In the lab, unstrained YInO3 (P63cm) shows a highest zone-centre phonon of 611 cm⁻¹ (powder, 295 K, Raman). Calculations on hexagonal YInO₃ (yttrium indate) [P6₃/mmc] (fixed LaInO₃ cell) with PBEsol (remark: without LO-TO splitting) yield a highest zone-center phonon of 565 cm⁻¹.
Calculations on rhombohedral BBr₂MgO₃RbZn [R3] (fixed KMgZnBO₃Br₂ cell) with HSE06 (remark: without LO-TO splitting) yield a highest zone-center phonon of 1292 cm⁻¹.
Calculations on orthorhombic Ag₄Al [Immm] (under 5 GPa pressure) with EAM (force field) (remark: without LO-TO splitting) yield a highest zone-center phonon of 263 cm⁻¹.
With PBEsol, we obtain for trigonal CdS₄Se₂Zn₅ [P3m1] (remark: without LO-TO splitting) a highest zone-center phonon of 332 cm⁻¹.